Simulation summary

crystal	symmetry	case	method	volume [Å³/atom]	measured
In<sub>4</sub>N<sub>3</sub>P	No. 8	-	DFT-PBEsol	17.5	-
MgAl<sub>2</sub>TiO<sub>6</sub>	No. 146	-2.4% strain applied along the [0001] axis	DFT-HSE06	9.1	-
TlHfS<sub>2</sub>Cl	No. 11	+3% strain applied along the [010] axis	DFT-PBEsol	25.8	-
HgZn3Se2Te2	P3m1	+3% uniaxial strain along [11-20]	N12	27.3	-
SiC (silicon carbide)	No. 65	+1.6% isotropic strain within the (001) plane	r²SCAN+D3(BJ)	14.7	unstrained SiC (R3m): volume = 10.36 Å³/atom (diffraction)
LiAgPb<sub>2</sub>I<sub>6</sub>	No. 146	pressure: 6 GPa	DFT (LDA)	29.4	-
rhombohedral antimony telluride	No. 166	-0.8% strain applied along the [1-100] axis	SCAN+rVV10	32.2	unstrained Sb2Te3 (R-3m): volume = 31.97 Å³/atom (302 K, diffraction)
wurtzite ZnS	P63mc	-1.5% uniaxial strain along [1-100]	DFT-r2SCAN	19.4	unstrained ZnS (P63mc): volume = 19.81 Å³/atom (diffraction)
ZnPbSn<sub>2</sub>P<sub>3</sub>Sb	No. 1	-1% isotropic strain within the (100) plane	GAM	29.0	-
wurtzite zinc oxide	No. 186	-0.5% strain applied along the [1-100] axis	HISS	11.7	unstrained ZnO (P63mc): volume = 11.90 Å³/atom (298 K, diffraction)
Gd2S3-type scandium oxide	No. 62	-	AM05	10.2	Sc2O3 (Ia-3): volume = 11.96 Å³/atom (diffraction)
PbCdSn<sub>2</sub>Sb<sub>4</sub>	No. 82	-	DFT-r2SCAN	38.0	-